AsLi2PS6 (#8)
functional: PET-OMat-S+D3(BJ) (machine-learned potential)
cell volume per atom: 19.8 Å3/atom

Bi2O2S (R-3m)
functional: PBE+D3(BJ)
cell volume per atom: 19.4 Å3/atom

BiS4V (#187), uniaxial [1-100] strain of +1.2%
functional: PBE+D3(BJ)
cell volume per atom: 20.0 Å3/atom

cubic TeZn
functional: Stillinger-Weber (force field)
cell volume per atom: 28.4 Å3/atom
observed: volume 28.08 Å³/atom (diffraction)

AlGaP2 (P-4m2)
functional: GFN1-xTB (tight binding)
cell volume per atom: 21.9 Å3/atom

B4CoFe2Ni (#6)
functional: DFT-PBE
cell volume per atom: 7.9 Å3/atom

Pd2GeSi (P4mm)
functional: DFT-PBE
cell volume per atom: 15.4 Å3/atom

C3Ge2Si5 (#119), under biaxial strain of -1.6% in the (001) plane
functional: GFN1-xTB (tight binding)
cell volume per atom: 14.9 Å3/atom

Ge2Se8SnZr (#25), pressurized to 8 GPa
functional: PBE+D3(BJ)
cell volume per atom: 20.7 Å3/atom

C2Ge2Si3Sn (#156), under biaxial strain of -2% in the (0001) plane
functional: DFT (LDA)
cell volume per atom: 16.0 Å3/atom

Cu3Al5 (Pm), +2% uniaxial strain along [100]
functional: MACE-MPA-0 (machine-learned potential)
cell volume per atom: 14.4 Å3/atom

Ti6AlSiC4 (P-6m2), +2% biaxial strain in the (0001) plane
functional: DFT-r2SCAN
cell volume per atom: 12.7 Å3/atom

As5Ga4In2Sb (#156), uniaxial [11-20] strain of -2%
functional: DFT-PBE
cell volume per atom: 27.0 Å3/atom

corundum-type Mg4O9Ta2 (#165), under biaxial strain of -1.5% in the (11-20) plane
functional: PET-OMat-S (machine-learned potential)
cell volume per atom: 10.9 Å3/atom
observed: unstrained Mg4O9Ta2 (P-3c1): volume 10.82 Å³/atom (diffraction)

BrMnN (#187), pressurized to 3 GPa
functional: rVV10
remark: not the ground state
cell volume per atom: 17.6 Å3/atom

wurtzite CdTe
functional: DFT (LDA)
cell volume per atom: 32.6 Å3/atom
observed: CdTe (F-43m): volume 34.01 Å³/atom (diffraction)

Ge6Ti2W (#21), under biaxial strain of -1.5% in the (001) plane
functional: DFT-r2SCAN
cell volume per atom: 15.1 Å3/atom

Cu2GaInO4 (#164)
functional: MACE-MPA-0 (machine-learned potential)
cell volume per atom: 12.9 Å3/atom

ordered HgS0.2Te0.8 (#160)
functional: DFT (LDA)
cell volume per atom: 31.8 Å3/atom

Cu3Ni3Sn2 (#6), uniaxial [001] strain of -0.75%
functional: DFT-PBEsol
cell volume per atom: 13.0 Å3/atom

CdMg2O4Zn (#99)
functional: DFT-r2SCAN
cell volume per atom: 10.6 Å3/atom

B2 AuZn (Pm-3m)
functional: DFT-PBE
cell volume per atom: 16.2 Å3/atom
observed: volume 15.58 Å³/atom (diffraction)

ZrO2 (Pca21)
functional: DFT-PBE
cell volume per atom: 11.6 Å3/atom
observed: volume 11.28 Å³/atom (diffraction)

C8Mo3Si5 (#156)
functional: DFT (LDA)
cell volume per atom: 11.0 Å3/atom

MoS8SnZr2 (#10)
functional: rVV10
cell volume per atom: 22.7 Å3/atom

InS (I4/mcm), at 2 GPa
functional: DFT-PBEsol
cell volume per atom: 22.7 Å3/atom
observed: InS (Pnnm) at ambient pressure: volume 23.29 Å³/atom (diffraction)

AlGa2P3 (#156)
functional: DFT-PBE
cell volume per atom: 20.9 Å3/atom

BiSbY2 (#166)
functional: DFT-PBEsol
cell volume per atom: 29.5 Å3/atom

Ge7Pb3Si4 (#8)
functional: DFT-PBE
cell volume per atom: 26.3 Å3/atom

La2AuCuSe4 (Pma2), -1.2% biaxial strain in the (001) plane
functional: DFT-PBEsol
cell volume per atom: 23.1 Å3/atom

Al5InN6 (#157), under biaxial strain of -3% in the (0001) plane
functional: PBEsol+D3(BJ)
cell volume per atom: 10.5 Å3/atom

GaInN4ScY (#10)
functional: PET-MAD-S 1.6 (machine-learned potential)
cell volume per atom: 12.2 Å3/atom